Computed values

- calcite-type CdCO3: PBE0@PBE theoretical smallest valence-to-conduction band gap at the same k-point 6.306 eV
- wurtzite SiC: DFT-PBEsol theoretical smallest valence-to-conduction band gap at the same k-point 3.859 eV [experimental value: SiC (cubic, F-43m): smallest direct gap = 6.0 eV (300 K)]
- ScAl2N3 (I-4m2): optB88-vdW theoretical smallest valence-to-conduction band gap at the same k-point 2.572 eV
- marcasite-type RuP2: GW (G₀W₀@PBE) theoretical smallest valence-to-conduction band gap at the same k-point 1.487 eV
- KLiTe (#129), +2% [001] uniaxial strain: GW (G₀W₀@PBE) theoretical smallest valence-to-conduction band gap at the same k-point 3.853 eV
- ZnO (#216), +1.5% (001) biaxial strain: hybrid DFT (HSE06) theoretical smallest valence-to-conduction band gap at the same k-point 2.315 eV [experimental value: unstrained ZnO (zinc blende, F-43m): band gap = 3.27 eV]
- delafossite AgInO2, at 4 GPa: HSE06@PBE theoretical smallest valence-to-conduction band gap at the same k-point 2.663 eV [experimental value: AgInO2 (3-layer polytype, R-3m) at ambient pressure: smallest direct gap = 3.0 eV (powder, diffuse reflectance)]
- Ga2AlBN4 (#111): r2SCANh theoretical smallest valence-to-conduction band gap at the same k-point 4.141 eV
- delafossite CuAlO2 (R-3m), at 8 GPa: vdW-DF theoretical smallest valence-to-conduction band gap at the same k-point 2.855 eV
- ordered In0.5Al0.5N (#156), -1.6% (0001) biaxial strain: WC theoretical smallest valence-to-conduction band gap at the same k-point 0.851 eV [experimental value: In0.5Al0.5N (alloy, wurtzite, P63mc): optical gap = 2.56 eV (film, sputtered on sapphire, degenerate n-type 10^20-10^21 cm-3, Burstein-Moss shifted)]
- Al2BAs3 (#119), -0.5% (110) biaxial strain: DFT-PBEsol theoretical smallest valence-to-conduction band gap at the same k-point 0.784 eV
- NaSbF6 (Fm-3m): PBE0@PBE theoretical smallest valence-to-conduction band gap at the same k-point 8.508 eV
- wurtzite GaN (#186), -2% [0001] uniaxial strain: GLLB-SC theoretical smallest valence-to-conduction band gap at the same k-point 3.262 eV [experimental value: unstrained GaN (P63mc): band gap = 3.45 eV (298 K, direct)]
- half-Heusler YNiBi: MS2 theoretical smallest valence-to-conduction band gap at the same k-point 0.954 eV
- NbFeSb half-Heusler: GW (G₀W₀@PBE) theoretical smallest valence-to-conduction band gap at the same k-point 1.078 eV
- RbYS2 (R-3m): HSE06@PBE theoretical smallest valence-to-conduction band gap at the same k-point 4.051 eV
- wurtzite ZnTe (P63mc), at 1.5 GPa: DFT-PBEsol theoretical smallest valence-to-conduction band gap at the same k-point 1.401 eV [experimental value: ZnTe (P63mc): band gap = 2.3 eV (nanostructure, micro-photoluminescence of single nanowires at room temperature)]
- wurtzite AlN (P63mc), -1.5% uniaxial strain along [1-100]: DFT-PBEsol theoretical smallest valence-to-conduction band gap at the same k-point 4.214 eV [experimental value: unstrained AlN (hexagonal, P63mc): band gap = 6.28 eV (0 K)]
- 3R-WS2 (#160): LDA (VWN) theoretical smallest valence-to-conduction band gap at the same k-point 1.859 eV [experimental value: smallest direct gap = 2.06 eV (3R, 77 K, A exciton transition energy, exciton binding not added)]
- B1 NaBr, +3% biaxial strain parallel to (111), zero out-of-plane strain: GW (G₀W₀@LDA) theoretical smallest valence-to-conduction band gap at the same k-point 6.367 eV [experimental value: unstrained NaBr (Fm-3m): band gap = 7.4 eV]
- B1 SrSe, at 4 GPa: GW (G₀W₀@PBE) theoretical smallest valence-to-conduction band gap at the same k-point 3.894 eV [experimental value: SrSe (NaCl structure, Fm-3m) at ambient pressure: smallest direct gap = 4.47 eV (2 K, at X)]
- NaLaO2 (#166): DFT-PBEsol theoretical smallest valence-to-conduction band gap at the same k-point 4.355 eV
- cristobalite-type BPO4 (I-4): GLLB-SC theoretical smallest valence-to-conduction band gap at the same k-point 11.82 eV
- B1 SrS: DFT (r2SCAN) theoretical smallest valence-to-conduction band gap at the same k-point 3.384 eV [experimental value: smallest direct gap = 4.83 eV (NaCl type, single crystal, 2 K, direct gap at X point)]